{"formula": "AcAl11SiO17N2", "sg": "No. 36", "xc": "HSE06", "computed minimum direct band gap [eV]": 6.37}
{"formula": "cristobalite-type boron arsenate", "xc": "r²SCAN", "density ρ [g/cm3]": 3.63, "decomposition energy (negative if stable) [meV/atom]": -60, "cohesive energy (E_coh) [eV/atom]": 5.23, "measured": "density 3.642 g/cm³ (tetragonal, calculated from X-ray cell)"}
{"formula": "gamma-sodium molybdate", "xc": "PBEsol", "mean atomic volume [Å^3/atom]": 15.1, "measured": "Na2MoO4 (Fd-3m): volume 13.50 Å³/atom (298 K, diffraction)"}
{"formula": "CsLi2(OH)3", "sg": "No. 11", "xc": "r²SCAN", "density ρ [g/cm3]": 3.22, "decomposition energy (negative if stable) [meV/atom]": -22, "cohesive energy (E_coh) [eV/atom]": 3.74}
{"formula": "SrCa2V2O8", "sg": "No. 148", "xc": "r²SCAN", "density ρ [g/cm3]": 3.89, "decomposition energy (negative if stable) [meV/atom]": -23, "cohesive energy (E_coh) [eV/atom]": 6.04}
{"formula": "yttrium orthoaluminate perovskite", "xc": "HSE06", "computed E_gap [eV]": 7.36}
{"formula": "CaPb2", "sg": "I41/amd", "xc": "r²SCAN", "magnetization M [Bohr magnetons per atom]": 0.00}
{"formula": "CsRh2TlPb5 (001)", "sg": "No. 65", "xc": "PBE", "electron work function [eV]": 1.30}
{"formula": "LiAg2I3", "sg": "No. 44", "xc": "r²SCAN+rVV10", "magnetization M [Bohr magnetons per atom]": 0.00}
{"formula": "solid solution of 40 mol% AlSb in GaSb, Mg-doped at a level of 10^19.1 cm⁻³, grown under hydrogen (10^−3 bar, 520 °C, anion share 0.5) and thermally annealed at 350 °C", "xc": "r²SCAN", "log₁₀ of the valence-band hole concentration in cm⁻³": 19.10, "acceptor energy level [eV]": 0.0183, "log10 of the solid solubility limit in atoms/cm³": 19.47, "chemical potential excess over saturation [eV]": -0.125}
{"formula": "orthorhombic barium carbonate", "sg": "No. 62", "xc": "r²SCAN", "electronic part of the relative permittivity at the r²SCAN level": 2.69}
{"formula": "CdI2-type hafnium disulfide", "xc": "r²SCAN+rVV10", "computed ΔE (lowest direct gap − fundamental gap, free-standing 1L) [eV]": 0.78, "single-layer E_vac − E_VBM (E_vac − EF for a metal) [eV]": 6.70, "vacuum potential step across an isolated monolayer [eV]": 0.00, "computed band gap shift of the free-standing single layer relative to the bulk [eV]": 0.29, "2D magnetization M2D of a freestanding layer [μB per nm²]": 0}
{"formula": "spinel magnesium indium oxide", "sg": "No. 227", "case": "ion: Mg, by: vacancy", "xc": "the learned potential PET-MAD (on structures that it relaxed and DFT didn't)", "Em for Mg vacancy migration (ML potential) [eV]": 0.51, "Mg vacancy migration barrier for 3D diffusion (machine-learning potential) [eV]": 0.51}
{"formula": "NaGaCl2 (010)", "sg": "No. 63", "xc": "r²SCAN+rVV10", "γ_surf [J/m2]": 0.20}
{"formula": "H2P–Si–O–Si(O)–OCH3 surface dimer under −0.5% strain", "xc": "PBE", "destabilisation due to strain and steric congestion [eV per dimer]": 0.75, "ionisation potential [eV]": 4.25}
{"formula": "TiCoGa5", "sg": "No. 123", "xc": "r²SCAN", "ΔHf [eV/atom]": -0.32}